DFT (r2SCAN) run on Sc4AsSe3 (Pm-3m) finished: resistivity at 300 K of a square wire 8 nm wide in r2SCAN = 39.4 μΩ cm
r2SCAN+rVV10 run on γ-GeTe (Pnma) finished: lattice thermal conductivity in its best direction at 300 K by the Boltzmann equation in r2SCAN = 6.18 W/(m K)
r2SCAN+rVV10 run on BiLa2Te (R-3m) finished: net magnetic moment = 0.00 μB/atom
HSE06 (with r2SCAN's spin-orbit coupling added) run on Bi2TeS2 (R3m), gap: HSE06, wavelength: 589, thickness: 500 finished: calculated band gap with spin-orbit coupling = 0.41 eV, calculated excess of the least direct gap over the band gap with spin-orbit coupling = 0.00 eV
DFT (r2SCAN) run on IrMnO4 (I4_1md) finished: formation energy = -1.46 eV/atom
r2SCAN+rVV10, at 300 K with vibrations run on Sc3SbTe2 (R-3m) finished: volume at 300 K with vibrations by r2SCAN = 25.60 Å³ per atom
DFT (r2SCAN) run on BaBi2O6 (P-31m) finished: shear modulus = 32 GPa, Young's modulus = 84 GPa
DFT (r2SCAN) run on WYB4 (Pbam) finished: density = 8.25 g/cm³, energy above competing phases = -44 meV/atom, cohesive energy = 6.78 eV/atom
DFT (r2SCAN) run on InTb2Ge2 (P4/mbm) finished: density = 8.42 g/cm³, energy above competing phases = -6 meV/atom, states at Fermi level = 0.44 per eV per atom
DFT (r2SCAN) run on BaLiBO3 (P2_1/c) finished: volume = 12.6 Å³/atom; vs lab value: volume 12.03 Å³/atom (diffraction)
DD-r2SCANH with spin-orbit coupling run on ZnMg3O4 (Pm-3m) finished: excess of the least direct gap over the band gap by DD-r2SCANH = 1.09 eV
DFT (r2SCAN) run on LaCN2Cl (P2_1/m) finished: volume = 16.1 Å³/atom; vs lab value: volume 15.92 Å³/atom (diffraction)
DFT (r2SCAN) run on Pt3Rh (I4/mmm) finished: largest atomic moment = 1.00 μB, magnetisation = 0.41 T, size of the spin polarisation at Fermi level = 7 %, lead of parallel spins over the best other order = 51 meV per magnetic atom
r2SCAN+rVV10 run on Gd2H4S (R-3m) finished: bulk modulus = 90 GPa
DFT (r2SCAN) run on In4BiTe3 (I4/mmm) finished: density = 7.21 g/cm³, energy above competing phases = 67 meV/atom, states at Fermi level = 0.35 per eV per atom
r2SCAN+rVV10 run on Bi3OsTh4 (P2/c) finished: bulk modulus = 77 GPa